First-principles data

YFeO$_{3}$ (yttrium orthoferrite) (R$\bar{3}$c)
functional: CHGNet 0.3.0 (machine-learned potential)
remark: without LO-TO splitting
maximum zone-center phonon frequency (no LO-TO splitting): 576 cm^-1

TiSi$_{4}$C$_{5}$ (R3m), -1% (0001) biaxial strain
functional: PET-MAD-S 1.6+D3(BJ) (machine-learned potential)
E$_{strain}$: 3.643 meV/atom
mean in-plane stress (negative in compression): -5.452 GPa

Sr$_{2}$ZrPbO$_{6}$ (P4mm)
functional: SevenNet-0 (machine-learned potential)
lowest ω$_{opt}$(Γ) (< 0 if imaginary): 25.72 cm^-1

Cu$_{2}$MnGaSe$_{4}$ (I$\bar{4}$), +0.5% uniaxial strain parallel to [001]
functional: PBEsol
mean atomic volume: 21.3 A^3/atom

Ru2Co2PtAl5 (P4mm), -2.4% uniaxial strain along [001]
functional: MACE-MPA-0 (machine-learned potential)
mean atomic volume: 12.9 A^3/atom

La$_{2}$CoP$_{2}$Se (P$\bar{6}$m2)
functional: MACE-MPA-0 (machine-learned potential)
remark: without LO-TO splitting
maximum zone-center phonon frequency (no LO-TO splitting): 455 cm^-1

Sr$_{2}$HfTiO$_{6}$ (Amm2), -1.5% (001) biaxial strain
functional: PBEsol
remark: doubtful
average electron effective mass: 2.72 mₑ

cubic BaTiO3 (Pm-3m), -1.2% biaxial strain in the (001) plane
functional: SCAN
remark: doubtful
harmonic mean of the directional hole effective masses: 1.206 mₑ

L12 PdPt$_{3}$
functional: RPBE
enthalpy of formation: -0.02 eV/atom

GdCr$_{6}$Ge$_{6}$ (P6/mmm)
functional: PBE+U
magnetic moment per atom: 0.47 μ_B/atom

LaZrNO$_{2}$ (I2$_{1}$2$_{1}$2$_{1}$), using the LaTiNO$_{2}$ cell parameters
functional: r2SCAN
average electron effective mass: 0.62 mₑ

Ga2B2N3P (Amm2)
functional: PET-OMAD-S (machine-learned potential)
mean atomic volume: 10.1 A^3/atom

SiO$_{2}$ (silica) (P1), +2% (001) biaxial strain
functional: Tersoff (force field)
E$_{strain}$: 4.117 meV/atom
mean in-plane stress (negative in compression): 1.303 GPa

MoAs (molybdenum monoarsenide) (I4$_{1}$md), using the NbAs cell parameters
functional: PBEsol
elastic modulus C$_{13}$: 98.23 GPa
elastic modulus C$_{33}$: 197.1 GPa
elastic modulus C$_{44}$: 76.19 GPa

Pb$_{2}$Cd$_{3}$S$_{4}$Se (Imm2)
functional: rev-vdW-DF2
average electron effective mass: 1.14 mₑ

rhombohedral germanium selenide
functional: MACE-MPA-0 (machine-learned potential)
mean atomic volume: 23.5 A^3/atom
experiment: GeSe (Pnma): volume = 22.91 Å³/atom (diffraction)